Computed values

Q: What does DFT (PBEsol) give for Fe16Ta6Si7 [Fm-3m, #225]?
A: The magnetization M is 0.00 μB per atom.

Task: estimate the HSE06 hybrid DFT result for CuSrF4 [I4/mcm, #140].
Answer: calculated direct gap Eg^dir 5.63 eV and bandgap calculated with spin–orbit coupling (SOC) 5.54 eV

Task: estimate the an independent-particle absorption spectrum (r²SCAN, shifted to HSE06's gap) result for Mg2Hg2TeSe3 [C2] (gap: HSE06, wavelength: 1064, thickness: 500).
Answer: calculated optical absorption edge minus bandgap 0.09 eV, 1064 nm refractive index 2.66 and optical birefringence at 1064 nm 0.011

Task: estimate the HSE06 hybrid DFT result for Lu2PbSe4 [Pnma, #62].
Answer: volume 27.0 Å³/atom

Task: estimate the r2SCAN meta-GGA result for Fe2Mg [Fd-3m, #227].
Answer: calculated density 5.18 g/cm3, energy above the lowest-energy combination of other phases 158 meV atom⁻¹, crystal binding energy relative to isolated atoms 3.52 eV atom⁻¹ and electronic DOS g(EF) 0.80 per eV per atom

Q: What does r2SCAN meta-GGA give for Bi3Ba5O [Fmmm, #69]?
A: The bulk modulus B is 28 GPa.

Task: estimate the HSE06 hybrid DFT result for Li2O [Fm-3m].
Answer: electronic part of the relative permittivity (εel) 2.69, lowest optical phonon frequency ω_opt(Γ) 452 cm⁻¹ and highest zone-centre phonon wavenumber with the longitudinal-optical (LO) correction 739 cm⁻¹
Experimentally, it has an electronic permittivity of 2.68 (infrared reflectivity).

Q: What does linear response in r²SCAN give for Al6Zn3Ca2 [P-62m, #189]?
A: The total EPC strength is 0.31.

Q: What does r2SCAN meta-GGA give for the (11-21) Ti2Zr surface [P6/mmm, #191]?
A: The work function Φ is 3.39 eV.

Task: estimate the derived from AMSET without the carriers' screening of phonons (r²SCAN's bands fitted to HSE06's, with spin-orbit coupling), and from the phonons' Boltzmann equation (r²SCAN+rVV10) result for Cu2In2Te3S [C2].
Answer: peak p-type ZT at 600 K with the lattice thermal conductivity scaled from 300 K 0.381

Q: What does HSE06 hybrid DFT give for PtSiSb [Pbca, #61]?
A: The minimum vertical separation between the two lowest conduction bands near the CBM (HSE06, up to 5 eV) is 0.00 eV.

Q: What does r2SCAN meta-GGA give for CuPt-ordered GaAlAs2 [R3m]?
A: The lattice contribution to the thermal conductivity at 300 K, maximized over direction (Boltzmann equation, r2SCAN functional) is 46.33 W/m·K.

Task: estimate the HSE06 hybrid DFT result for RuSe2 [Pa-3, #205].
Answer: calculated Eg 1.26 eV
When it is measured, the band gap is 0.9 eV.

Q: What does r2SCAN meta-GGA give for Pt2LaCaP2 [P-6m2, #187]?
A: The calculated density is 8.51 g/cm3, the energy above the lowest-energy combination of other phases is 8 meV atom⁻¹, the crystal binding energy relative to isolated atoms is 5.44 eV atom⁻¹ and the electronic DOS g(EF) is 0.27 per eV per atom.

Q: What does r2SCAN meta-GGA give for BiOF [Pbcm, #57]?
A: The calculated density is 9.16 g/cm3, the energy above the lowest-energy combination of other phases is -25 meV atom⁻¹ and the crystal binding energy relative to isolated atoms is 3.95 eV atom⁻¹.
In experiments on BiOF (zavaritskite, P4/nmm), the density is 9.21 g/cm³ (calculated from X-ray cell).

Task: estimate the HSE06+D3 result for Ag2GeSe2S [Cmc2_1, #36].
Answer: magnetization M 0.00 μB per atom

Q: What does r²SCAN+rVV10 give for ordered AgIn0.5Al0.5Se2 [I-4, #82]?
A: The calculated density is 5.39 g/cm3, the energy above the lowest-energy combination of other phases is 1 meV atom⁻¹ and the crystal binding energy relative to isolated atoms is 3.54 eV atom⁻¹.

Task: estimate the r²SCAN, for the best-conducting or the mean polarisation result for NiBaO3 [Pm-3m, #221] (remark: above a zero of ε1 at 3.05 eV that is too damped to count).
Answer: energy ħω_pl of the lowest plasma resonance (highest-conductivity or mean polarisation) 4.80 eV

Q: What does r2SCAN meta-GGA give for Sc2NaS3 [P6_3/mmc, #194]?
A: The heat of formation is -2.04 eV atom⁻¹.

Q: What does HSE06 hybrid DFT give for TiBa2OF6 [Cc, #9]?
A: The calculated Eg is 6.00 eV.

Task: estimate the AMSET without the carriers' screening of phonons (r²SCAN's bands fitted to HSE06's, with spin-orbit coupling) result for Nb2S9 [P-1, #2].
Answer: S (AMSET, ne = 10¹⁹ cm⁻³, T = 300 K) -449 μV K⁻¹, polar optical phonon scattering rate of electrons in the pure crystal at 300 K 49.3 per ps, relative contribution of polar optical phonons to electron scattering in the pure crystal at 300 K 83 % and AMSET n-type conductivity at 300 K for n = 10¹⁹ cm⁻³ 10 S/cm

Q: What does r2SCAN meta-GGA give for IrMn3Nb2 [P6_3/mmc, #194]?
A: The average 400–700 nm optical absorption per particle volume for a small spherical nanoparticle in water is 10.3 μm² per μm³.

Q: What does r2SCAN meta-GGA give for the (001) ordered Sn0.75Si0.25O2 surface [Immm, #71]?
A: The surface energy σ is 1.17 J/m2.

Q: What does r²SCAN+rVV10 give for Sn3HgSbAs [P2_1/m, #11]?
A: The magnetization M is 0.00 μB per atom.

Q: What does r2SCAN meta-GGA give for the (110) Cu3Ge surface [Pm-3m, #221]?
A: The work function Φ is 4.68 eV.
As measured, Cu3Ge (ε1 (orthorhombic), Pmmn) has a work function of 4.47 eV (film, epitaxial on c-plane sapphire, twinned, average over surface, KPFM).

Task: estimate the HSE06 hybrid DFT result for BeZn3Te4 [P-43m, #215].
Answer: magnetization M 0.00 μB per atom

Task: estimate the r²SCAN+rVV10 result for Mg2Cd2TeSe3 [Cm] (temperature: 300).
Answer: lattice contribution to the thermal conductivity at 300 K, maximized over direction (Boltzmann equation, r2SCAN functional) 4.95 W/m·K, κL (avg., isotopically pure, 300 K, r2SCAN-BTE) 4.35 W/m·K, proportion of heat-carrying phonon scattering due to four-phonon interactions in an r2SCAN BTE calculation at 300 K 18.5 %, phonon mean free path at 50% cumulative lattice thermal conductivity at 300 K (BTE, r2SCAN) 91.2 nm, lattice thermal conductivity along the a axis at 300 K from the Boltzmann transport equation with r2SCAN 3.60 W/m·K and b-axis lattice thermal conductivity at 300 K from the Boltzmann transport equation with r2SCAN 4.95 W/m·K

Q: What does r2SCAN meta-GGA give for the (001) surface of Eu2SiO4 [P21/c]?
A: The surface energy σ is 0.78 J/m2.

Task: estimate the HSE06 hybrid DFT result for ordered Zr0.75Ti0.25O2 [Fmm2, #42].
Answer: heat of formation -3.47 eV atom⁻¹

Task: estimate the r²SCAN+rVV10 result for gamma-CsPbI3 [Pnma].
Answer: bulk modulus B 15 GPa
Experiment gives it a bulk modulus of 27.7 GPa (orthorhombic Pnma, 298 K, synchrotron XRD).

Q: What does DFT (PBEsol) give for V5SiB2 T2 phase?
A: The volume is 10.9 Å³/atom.
In experiments on it, the volume is 11.38 Å³/atom (diffraction).

Q: What does Meep, on r²SCAN with the gap of HSE06 give for In2Si2O7 [C2/m, #12]?
A: The metalens zone efficiency at 633 nm is 14.5 %.